DFT results

* Er2CuGa6 (Fm-3m): DFT-PBE crystal density 8.07 g cm⁻³, formation energy ΔEcp relative to the most competing phases 52 meV atom⁻¹, D(EF) 0.43 per eV per atom
* Th₇Fe₃ (P6₃mc): DFT-r2SCAN theoretical E_gap 0.0 eV [observed: band gap = 0 eV (D10_2, a metal, no gap)]
* Na₃Mn₂Sb₂As₂ (P4mm): DFT-PBE total magnetic moment per atom 0.0 μB per atom
* ReOsB6 (Imm2): DFT-PBE crystal density 10.86 g cm⁻³, formation energy ΔEcp relative to the most competing phases 82 meV atom⁻¹, energy of cohesion 6.90 eV per atom, D(EF) 0.25 per eV per atom
* Sc2TiFeRu4 (I41/amd): DFT-r2SCAN mean atomic volume 15 A^3/atom
* orthorhombic LaScO3 (Pnma): r2SCAN+U mean atomic volume 13 A^3/atom [observed: volume = 13.31 Å³/atom (diffraction)]
* CsMn₂V₂O₇Cl (Pma2): r2SCAN+U mean atomic volume 17 A^3/atom
* VRuRhZn (P4/nmm): DFT-r2SCAN total magnetic moment per atom 0.0 μB per atom
* ErSbTe (P4/nmm): DFT-PBE mean atomic volume 28 A^3/atom
* Rb₂Pb₂Se₃ (C2/c): DFT-HSE06 theoretical E_gap 2.0 eV
* FeIr (P4/mmm): DFT-PBE theoretical E_gap 0.0 eV
* RbWF₇ (R3m): DFT-HSE06 mean atomic volume 22 A^3/atom
* VP₂O₇ (P2₁): r2SCAN+U (remark: the magnetic order is undecided) maximum atomic magnetic moment μ_max 0.82 μB, magnetic energy difference ΔE = E_other − EFM (lowest-energy other order) 0.0 meV per magnetic atom
* CsTiCl₃ (Cmcm): r2SCAN+rVV10 mean atomic volume 27 A^3/atom
* Mn₂Au₄ZnAl (P4/mmm): DFT-PBE theoretical E_gap 0.0 eV
* La₂TiTaN₅ (P4mm): DFT-r2SCAN mean atomic volume 14 A^3/atom